{"formula": "rocksalt CsH", "sg": "Fm-3m", "xc": "revPBE", "shear modulus (isotropic average) [GPa]": 5.99, "E_iso [GPa]": 14.2, "orientation-averaged Poisson's ratio": 0.187, "elastic stiffness constant C11 [GPa]": 15.7, "elastic stiffness constant C12 [GPa]": 3.5, "elastic stiffness constant C13 [GPa]": 3.5}
{"formula": "chalcopyrite ZnSnP2", "sg": "I-42d", "xc": "HSE06", "shear modulus (isotropic average) [GPa]": 42.8, "E_iso [GPa]": 107, "orientation-averaged Poisson's ratio": 0.253, "elastic stiffness constant C11 [GPa]": 110, "elastic stiffness constant C12 [GPa]": 52.8, "elastic stiffness constant C13 [GPa]": 53.5}
{"formula": "rhombohedral Bi2Se3", "sg": "R-3m", "xc": "vdW-DF3-opt2", "shear modulus (isotropic average) [GPa]": 22.8, "E_iso [GPa]": 56.9, "orientation-averaged Poisson's ratio": 0.247, "elastic stiffness constant C11 [GPa]": 84.1, "elastic stiffness constant C12 [GPa]": 23.5, "elastic stiffness constant C13 [GPa]": 24.1, "experiment": "Bi2Se3 (R-3m): Young's modulus = 110.2 GPa (Se-deficient, Bi-rich, c-axis-oriented film on InP(111), nanoindentation)"}
{"formula": "chalcopyrite AgGaSe2", "xc": "r2SCAN", "shear modulus (isotropic average) [GPa]": 17.4, "E_iso [GPa]": 47.4, "orientation-averaged Poisson's ratio": 0.363, "elastic stiffness constant C11 [GPa]": 76.6, "elastic stiffness constant C12 [GPa]": 49.6, "elastic stiffness constant C13 [GPa]": 50.0, "experiment": "C11 = 80.1 GPa (inelastic neutron scattering), C12 = 51.6 GPa (inelastic neutron scattering), C13 = 52.6 GPa (inelastic neutron scattering)"}
{"formula": "zincblende ZnSe", "xc": "BLYP", "shear modulus (isotropic average) [GPa]": 26.4, "E_iso [GPa]": 67.0, "orientation-averaged Poisson's ratio": 0.269, "elastic stiffness constant C11 [GPa]": 71.5, "elastic stiffness constant C12 [GPa]": 36.9, "elastic stiffness constant C13 [GPa]": 36.9, "experiment": "shear modulus = 29.1 GPa, Young's modulus = 71 GPa (Kodak Irtran 4), Poisson's ratio = 0.28 (polycrystal, CVD), C11 = 82.6 GPa (cubic), C12 = 48.8 GPa (cubic ZnS structure)"}
{"formula": "hexagonal SrIn2As2", "sg": "P63/mmc", "xc": "r2SCAN", "shear modulus (isotropic average) [GPa]": 32.8, "E_iso [GPa]": 80.9, "orientation-averaged Poisson's ratio": 0.232, "elastic stiffness constant C11 [GPa]": 96.1, "elastic stiffness constant C12 [GPa]": 27.1, "elastic stiffness constant C13 [GPa]": 27.9}
{"formula": "fluorite-type AuGa2", "xc": "optB88-vdW", "shear modulus (isotropic average) [GPa]": 15.5, "E_iso [GPa]": 42.9, "orientation-averaged Poisson's ratio": 0.387, "elastic stiffness constant C11 [GPa]": 77.6, "elastic stiffness constant C12 [GPa]": 56.4, "elastic stiffness constant C13 [GPa]": 56.4}
{"formula": "fluorite CdF2", "xc": "optB88-vdW", "shear modulus (isotropic average) [GPa]": 29.7, "E_iso [GPa]": 81.3, "orientation-averaged Poisson's ratio": 0.369, "elastic stiffness constant C11 [GPa]": 175, "elastic stiffness constant C12 [GPa]": 67.8, "elastic stiffness constant C13 [GPa]": 67.8, "experiment": "shear modulus = 32.62 GPa (fluorite, 295 K, Hill average of single-crystal constants, ultrasonic pulse), Poisson's ratio = 0.358 (fluorite, 295 K, Hill average of single-crystal constants, ultrasonic pulse), C11 = 184 GPa (fluorite, single crystal, 295 K), C12 = 66.74 GPa"}
{"formula": "PdCrO2", "sg": "R-3m", "xc": "r²SCANh", "shear modulus (isotropic average) [GPa]": 77.9, "E_iso [GPa]": 206, "orientation-averaged Poisson's ratio": 0.325, "elastic stiffness constant C11 [GPa]": 273, "elastic stiffness constant C12 [GPa]": 107, "elastic stiffness constant C13 [GPa]": 136}
{"formula": "rhodochrosite (MnCO3)", "sg": "R-3c", "xc": "r²SCAN+rVV10", "shear modulus (isotropic average) [GPa]": 48.3, "E_iso [GPa]": 127, "orientation-averaged Poisson's ratio": 0.316, "elastic stiffness constant C11 [GPa]": 223, "elastic stiffness constant C12 [GPa]": 96.0, "elastic stiffness constant C13 [GPa]": 78.2, "experiment": "C11 = 224 GPa (Brillouin scattering), C12 = 93 GPa (Brillouin scattering), C13 = 76 GPa (Brillouin scattering)"}
{"formula": "A15 Mo3Si", "sg": "Pm-3n", "xc": "BLYP", "shear modulus (isotropic average) [GPa]": 104, "E_iso [GPa]": 269, "orientation-averaged Poisson's ratio": 0.297, "elastic stiffness constant C11 [GPa]": 398, "elastic stiffness constant C12 [GPa]": 132, "elastic stiffness constant C13 [GPa]": 132, "experiment": "Young's modulus = 295 GPa (A15), C11 = 505 GPa (single crystal, nanoindentation)"}
{"formula": "wurtzite ZnS", "sg": "P63mc", "xc": "OFR2", "shear modulus (isotropic average) [GPa]": 33.4, "E_iso [GPa]": 88.0, "orientation-averaged Poisson's ratio": 0.316, "elastic stiffness constant C11 [GPa]": 125, "elastic stiffness constant C12 [GPa]": 59.7, "elastic stiffness constant C13 [GPa]": 49.3, "experiment": "shear modulus = 33.3 GPa (single crystal), Young's modulus = 87.3 GPa (single crystal), Poisson's ratio = 0.31 (single crystal), C11 = 131.2 GPa, C12 = 59 GPa (single crystal, ultrasonic), C13 = 50.9 GPa"}